First-principles data

At the optB86b-vdW level, Cu substituting for Ni (CuNi) in InLiNiZr (F-43m) (1/8 substitution) (remark: doubtful) shows a total magnetic moment per cell of 0.001 Bohr magnetons and a maximum local spin moment of 0.000 Bohr magnetons.
According to HSE06, a (110)-oriented GaRu5Ti4 surface (P4/mmm) (t_film = 6.5 Å) has a D(E) averaged from about 0.2 eV below to about 0.2 eV above EF of 0.493 states/eV per atom.
At the HSEsol level, a (010)-oriented AlNb5 surface (Cmmm) (t_film = 6.8 Å) shows a calculated energy gap of 0.00 eV.
According to r2SCAN, a neutral Ca vacancy in CaYAgCu (F-43m) (32-atom cell, from the pure elements) has a formation energy E_f of 2.10 eV.
At the MS-B86bl level, a (010) surface slab of Cr2O3 (~8 Å thick, outermost Cr replaced by Mn) shows a calculated energy gap of 0.00 eV.
At the HSE06 level, Au3In3Sb (R-3) shows a D(E) averaged from about 0.4 eV below to about 0.4 eV above EF of 0.317 states/eV per atom.
According to PET-OMAD-S (machine-learned potential), Au2SrYZn2 (P-3m1) has a ΔEf of -0.63 eV/atom.
According to HISS, a (100)-oriented Cu3InSe4 surface (I-42m) (t_film = 8.4 Å) has a calculated energy gap of 0.00 eV.
According to PET-OMat-S (machine-learned potential), AuCu3-type Pd3Yb has a cell volume per atom of 17.1 Å^3/atom. In the lab, it shows a volume of 16.48 Å³/atom (diffraction).
According to r2SCAN, a (10-11)-oriented Rh3W surface (P63/mmc) (t_film = 6.4 Å) has a specific surface energy of 3.05 J/m².
At the rVV10 level, a freestanding sheet of At3Sb (R-3) (3 monolayers) shows an average nearest-neighbor distance ⟨dNN⟩ of 3.154 angstrom, a thickness between the outermost atoms of 17.68 angstrom and an average spacing between neighboring layers of 6.964 angstrom.
At the SevenNet-l3i5+D3(BJ) (machine-learned potential) level, a neutral Sn vacancy defect (VSn) in MgO3Sn2 (Pmmn) (24-atom supercell, elemental reference states) shows a formation energy E_f of 1.99 eV.
According to r2SCAN, F substituting for O (FO) (next to 1 Hf and 2 Ti) in GeHfO8Ti2 (Immm) (1/32 substitution) (remark: doubtful: the moment doesn't fit the electron count, so bands are partly filled on this k-mesh) has a total magnetic moment per cell of 0.825 Bohr magnetons and a maximum local spin moment of 0.227 Bohr magnetons.
At the r2SCAN level, a (100)-oriented Co2La2Mg3 surface (C2/m) (t_film = 5.0 Å) shows an average nearest-neighbor distance ⟨dNN⟩ of 2.631 angstrom, a height difference between the highest and lowest nuclei in the film of 3.346 angstrom and a shortest nearest-neighbor distance of 2.207 angstrom.
At the PBEsol level, a (10-10)-oriented CoNi3 surface (R-3m) (t_film = 4.2 Å) shows a D(E) averaged from about 0.2 eV below to about 0.2 eV above EF of 1.553 states/eV per atom, a spin polarization P close to the Fermi level of -78.48 % and a maximum local spin moment of 1.884 Bohr magnetons.
At the LDA level, H substituting for O (HO) (4-fold site) in cubic Ge2In2O7 (1/28 substitution) shows a calculated maximum bandgap in the neighbourhood of the Fermi energy of 1.731 eV and a calculated E_LUMO − E_HOMO of 0.000 eV. When undoped Ge2In2O7 (C2/m) is measured, the band gap is 4.43 eV.
According to HSEsol, the (100) surface of Ba2As (I4/mmm) (9.8 Å film) has a calculated energy gap of 0.00 eV.
According to LDA, a (10-10)-oriented Au2Mg4Ni surface (R-3m) (t_film = 6.4 Å) (remark: doubtful: it includes the strain energy of another functional's geometry) has a specific surface energy of 1.25 J/m².
According to HSE06, Au4In2Pd (Cmmm) has a D(E) averaged from about 0.4 eV below to about 0.4 eV above EF of 0.306 states/eV per atom.
At the r²SCAN+rVV10 level, a neutral As-on-Mn antisite in ZnMnAsO (P4/nmm) (32-atom cell) shows a D(E) averaged from about 0.4 eV below to about 0.4 eV above EF of 0.278 states/eV per atom, a spin polarization P close to the Fermi level of 16.51 %, a total magnetic moment per cell of 5.398 Bohr magnetons and a maximum local spin moment of 4.134 Bohr magnetons.
According to r2SCAN, As substituting for Te (AsTe) in AuRbTe (P63/mmc) (1/8 substitution) has an energy of substitution of 0.97 eV.
According to PBEsol+SOC, a (111) film of SrTl3 (about 8 Å thick, with Ba for the outermost Sr) (remark: doubtful: the k-mesh, or the interpolation on it, may be too coarse) has a D(E) averaged from about 0.2 eV below to about 0.2 eV above EF of 0.693 states/eV per atom.
According to r2SCAN, a (100)-oriented Ge2NSc2Ti2 surface (I4/mmm) (t_film = 6.0 Å) has an average nearest-neighbor distance ⟨dNN⟩ of 2.317 angstrom, a height difference between the highest and lowest nuclei in the film of 4.355 angstrom and a shortest nearest-neighbor distance of 1.996 angstrom.
At the r2SCAN level, Ge substituting for C (GeC) in CInYb3 (Pm-3m) (1/7 substitution) (remark: doubtful) shows a D(E) averaged from about 0.4 eV below to about 0.4 eV above EF of 5.598 states/eV per atom.